Computed values

| Formula | Space group | Case | Functional | Remark | Result | experiment |
|---|---|---|---|---|---|---|
| TiO2 | P6222 | -3% biaxial strain in the (11-20) plane | PBEsol | - | lowest optical phonon at the zone centre (negative if imaginary) -69.35 cm⁻¹; mean electronic relative permittivity 3.673; long-wavelength refractive index (mean over directions) 1.917 | unstrained TiO2 (anatase, I41/amd): refractive index = 2.5 (visible light, approximate average value); unstrained TiO2 (rutile, P42/mnm): electronic permittivity = 7.37 (weighted mean over directions) |
| monoclinic BiSbSeTe2 | Cm | -1% biaxial strain parallel to (001) | PET-MAD-S 1.6+D3(BJ) (machine-learned potential) | - | energy relative to the unstrained cell 0.903 meV/atom; mean in-plane stress, positive in tension -0.459 GPa | - |
| monoclinic IrCo2PdSi4 | Pm | - | LDA | doubtful: it includes the strain energy of another functional's geometry | formation energy -0.68 eV per atom | - |
| orthorhombic CuIn | Imma | - | r²SCAN | - | formation energy 0.09 eV per atom | - |
| orthorhombic TaWMo2Se8 | Pmm2 | - | vdW-DF-cx | doubtful: it includes the strain energy of another functional's geometry | formation energy -0.69 eV per atom | - |
| trigonal Hf2P2S | P-3m1 | - | PBE | - | shear modulus (Hill average) 27.96 GPa; Young's modulus (Hill average) 72.84 GPa; elastic constant C11 77.59 GPa; elastic constant C12 42.07 GPa; elastic constant C13 47.07 GPa; elastic constant C33 154.4 GPa | - |
| trigonal GeBi2Ga2S7 | P-3m1 | - | PBE | doubtful: it includes the strain energy of another functional's geometry | formation energy -0.34 eV per atom | - |
| monoclinic Ba2Bi2O5 | P21/c | +2.4% biaxial strain parallel to (001) | r²SCAN | - | lattice constant a 7.595 Å; lattice constant b 7.724 Å; lattice constant c 6.014 Å; density 7.377 g/cm³; mean distance to the nearest neighbour 2.231 Å; shortest distance from Bi to its first shell of neighbours 2.084 Å | Ba2Bi2O5 (P21/c): a = 7.341, b = 7.579, c = 6.072 Å (synchrotron X-ray and neutron powder diffraction, on the paper's own axes) |